Simulation summary

When UK$_2$GeO$_6$ in No. 84 is calculated with r2SCAN+rVV10, the mean atomic volume is 16.0 Å³ per atom.
We ran GGA-PBE on intermetallic TmPdIn in No. 189 and found that its mean atomic volume is 21.5 Å³ per atom.
We ran r2SCAN+rVV10 on Au2SbS2 in C2/m and found that its mean atomic volume is 24.2 Å³ per atom.
When intermetallic Mg$_3$Ru in No. 221 is calculated with r²SCAN, the mean atomic volume is 17.7 Å³ per atom.
When CsGdZnO3 in Cmcm is calculated with r²SCAN, the mean atomic volume is 18.6 Å³ per atom.
When stannite CCdTS is calculated with r2SCAN+rVV10, the mean atomic volume is 20.9 Å³ per atom.
When cesium thallium indium fluoride (Cs$_2$TlInF$_6$) in No. 225 is calculated with r2SCAN+rVV10, the mean atomic volume is 20.6 Å³ per atom.
When rubidium silver copper chloride (Rb$_2$AgCuCl$_6$) in No. 225 is calculated with r2SCAN+rVV10, the mean atomic volume is 23.9 Å³ per atom.
When silver perrhenate scheelite is calculated with GGA-PBE, the mean atomic volume is 15.1 Å³ per atom. When it is measured, the volume is 14.18 Å³/atom (297 K, diffraction).
We ran r²SCAN on W$_2$Li$_2$CN$_2$ in No. 194 and found that its mean atomic volume is 9.2 Å³ per atom.
We ran optB86b-vdW on mercuric selenide in No. 62 and found that its mean atomic volume is 27.2 Å³ per atom. In the lab, HgSe (F-43m) shows a volume of 28.07 Å³/atom (diffraction).
When intermetallic Er$_2$Co$_3$Al$_9$ in No. 63 is calculated with r²SCAN, the mean atomic volume is 15.3 Å³ per atom.